* rhombohedral BiRuAl₂O₆ (space group R3, rhombohedral): PET-OMat-S (machine-learned potential) second-order elastic constant C44 65.39 GPa, Poisson's ratio (Voigt–Reuss–Hill average) 0.303, polycrystalline longitudinal elastic wave velocity vl 6.079 km s⁻¹, vt (polycrystal) 3.233 km s⁻¹, Debye temperature from elastic constants 486.9 K
* trigonal zirconium diselenide (ZrSe₂) (space group P3̄m1, trigonal), [11̄00] axis strained uniaxially by +1%: GFN1-xTB (tight binding) (remark: doubtful: it relaxed to a cell whose proportions differ from the given one's by over 8%) lowest Γ-point phonon frequency excluding acoustic modes (imaginary reported as negative) 123.8 cm^-1
* trigonal lanthanum lutetium oxide (LaLuO₃) (space group P3m1, trigonal), -1.6% biaxial strain parallel to (0001): DFT-PBEsol strain perpendicular to the (0001) plane 1.837 %
* RuPt2Ni (space group P4/mmm), -2.4% uniaxial strain along [110]: PET-OMAD-S (machine-learned potential) total energy per atom referenced to zero strain 10.33 meV/atom, tension-positive uniaxial stress -10.79 GPa
* TiTa (space group Cmmm), +1.5% uniaxial strain along [100]: DFT-PBE DOS within ~0.2 eV of EF 1.736 states/eV per atom, mean Fermi velocity ⟨vF⟩ 3.606 10⁵ m/s
* graphite (C) (space group P63/mmc): DFT (LDA) average volume per atom 8.5 Å^3/atom [experiment: volume 8.82 Å³/atom (diffraction)]
* monoclinic TaWSe₄ (space group C2/m, monoclinic): vdW-DF (remark: doubtful) DOS within ~0.4 eV of EF 0.451 states/eV per atom
* HfVO4 (space group P4/mmm), at 12 GPa: DFT-PBE net spin moment 0.17 μ_B/atom
* rhombohedral Ag₂Cu₂Al (space group R3m, rhombohedral), [0001] axis strained uniaxially by +1.2%: EAM (force field) total energy per atom referenced to zero strain 0.740 meV/atom, tension-positive uniaxial stress 1.290 GPa
* monoclinic Ta₂WMoS₈ (space group Cm, monoclinic), +1.6% biaxial strain parallel to (001): r²SCAN+D3(BJ) average volume per atom 19.1 Å^3/atom
* Hg2Zn2S3Se (space group P3m1): PET-OMat-S (machine-learned potential) average volume per atom 24.3 Å^3/atom
* Ca3Mg3N4 (space group P2/m): DFT (r2SCAN) calculated bandgap energy 0.76 eV
* triclinic nickel metavanadate (NiV₂O₆) (space group P1̄, triclinic): PBE+U average volume per atom 11.4 Å^3/atom [experiment: volume 10.88 Å³/atom (diffraction)]
* rhombohedral Sr₃Tc₂O₈ (space group R3̄m, rhombohedral): DFT-PBEsol DOS within ~0.4 eV of EF 0.743 states/eV per atom
* cubic Hf₄CoIr₃Sb₄ (space group P4̄3m, cubic): DFT-PBEsol average volume per atom 19.9 Å^3/atom
* Mg2SO4 (space group P2/c): revPBE mh* (harmonic average over directions) 0.589 m0
* orthorhombic LiAg (space group Cmcm, orthorhombic): DFT (r2SCAN) DOS within ~0.2 eV of EF 0.261 states/eV per atom, mean Fermi velocity ⟨vF⟩ 10.05 10⁵ m/s
* rhombohedral AuGaSn₂O₆ (space group R3, rhombohedral): SevenNet-0 (machine-learned potential) average volume per atom 12.5 Å^3/atom
* orthorhombic Zr₂MoRu₃Si₃ (space group Amm2, orthorhombic), [100] axis strained uniaxially by +2%: DFT-PBEsol average volume per atom 15.0 Å^3/atom
* NiAs-type barium oxide (space group P6₃/mmc, hexagonal), [11̄00] axis strained uniaxially by -2.4%: rigid-ion Morse (force field) average volume per atom 20.7 Å^3/atom
* Ga3AlO6 (space group Cm), at 10 GPa: HSE06@PBE calculated bandgap energy 4.63 eV [experiment: Al0.5Ga1.5O3 (alloy, monoclinic beta, C2/m): band gap 5.15 eV (film, XPS energy loss onset)]
* ScGaO3 (space group R3c): DFT-PBEsol (remark: doubtful) mh* (harmonic average over directions) 1.985 m0
* trigonal PbSiGe₂ (space group P3m1, trigonal): DFT (LDA) DOS within ~0.2 eV of EF 0.132 states/eV per atom
* tetragonal Sr₃AlNbO₇ (space group I4mm, tetragonal), +0.5% biaxial strain parallel to (001): DFT-PBE (remark: doubtful: it includes the strain energy of another functional's geometry) total energy per atom referenced to zero strain -1.624 meV/atom
* GaAlO3 (space group Cm), +1.5% biaxial strain in the (001) plane: HSE06@PBE calculated bandgap energy 4.81 eV [experiment: GaAlO3 (alloy, R-3c): band gap 6.45 eV (film, XPS energy-loss onset)]
* orthorhombic Pb₂Ti₂N₃F₃ (space group Pmmm, orthorhombic): DFT-PBE average volume per atom 13.5 Å^3/atom
* YInGa2O6 (space group Cm), +2.4% uniaxial strain along [100], other dimensions held: DFT-PBE mean nearest-neighbour distance 1.982 Å, shortest Ga nearest-neighbour distance 1.870 Å, longest Ga–X distance (X = first-shell neighbor) 2.194 Å
* rhombohedral PbSb₂Te₄ (space group R3̄m, rhombohedral), +1.5% biaxial strain parallel to (0001): r²SCAN+rVV10 strain perpendicular to the (0001) plane -1.760 %
* tetragonal HfZrNbN₃ (space group I4mm, tetragonal), +2% biaxial strain parallel to (110): DFT (r2SCAN) (remark: doubtful: the average over energy may be far from the value at the Fermi level itself, and can even change the other way) DOS within ~0.2 eV of EF 0.324 states/eV per atom
* orthorhombic TiNbO₄ (space group Pca2₁, orthorhombic): MACE-MPA-0 (machine-learned potential) incompressibility 165 GPa
* InGa2Al2P5 (space group Cm): DFT (LDA) enthalpy of formation -0.43 eV/atom
* monoclinic NbW₄ (space group C2/m, monoclinic): PET-MAD-S 1.6 (machine-learned potential) (remark: without LO-TO splitting) highest Γ-point phonon frequency 210 cm^-1